Simulation summary

crystal & symmetry & functional & volume [Å³ per atom] & experiment \\
\hline
tetragonal Sr2Ni3PtGe4 & P-4m2 & r²SCAN & 17.8 & - \\
AuGeSb2 & I-42d & r2SCAN+rVV10 & 28.9 & - \\
tetragonal Y5NS4 & I4/mmm & r²SCAN & 20.0 & - \\
tetragonal Nd2MoO6 & I4_1/acd & r²SCAN & 14.3 & - \\
rhombohedral RaGa2Sb2O7 & R32 & r²SCAN & 18.7 & - \\
Rh7Sn & Fm-3m & r²SCAN & 14.4 & - \\
half-Heusler HoNiBi & - & r²SCAN & 21.9 & - \\
Cs3In5Ga4 & I-4m2 & r²SCAN & 31.2 & - \\
trigonal KTmMgBr6 & P-31c & r2SCAN+rVV10 & 32.8 & - \\
pyrite-type NiF2 & - & r2SCAN+U & 10.1 & NiF2 (P42/mnm): volume 11.11 Å³/atom (diffraction) \\
tetragonal La2PdZn3Al4 & P-4m2 & r²SCAN & 19.9 & - \\
trigonal Rb3CaMg2Br9 & P-3m1 & r2SCAN+rVV10 & 31.5 & - \\
zinc-blende GaBi & - & r2SCAN+rVV10 & 31.5 & - \\
Ba3Sr7In4 & C2/m & r²SCAN & 44.2 & - \\
LaMg5Ni & Cmcm & r²SCAN & 22.3 & - \\
cubic SrRh3C & Pm-3m & r²SCAN & 14.9 & - \\
orthorhombic SrCaBi3 & Pnna & r2SCAN+rVV10 & 33.2 & - \\
hexagonal CsTlY2S4 & P-6m2 & r2SCAN+rVV10 & 27.1 & - \\
tetragonal ZrTaMn2 & P4/mmm & r²SCAN & 15.1 & - \\
rhombohedral Ag3Zn2Ga6 & R-3m & r²SCAN & 16.8 & - \\
Sc5Ru4Rh & P4/mmm & r²SCAN & 16.3 & - \\
monoclinic LaAu3Si2 & C2/m & r²SCAN & 19.7 & - \\
monoclinic Ca8Mg2Au & C2/m & r²SCAN & 34.8 & - \\
K3AgMn2Br8 & P-3m1 & r2SCAN+U+rVV10 & 33.3 & - \\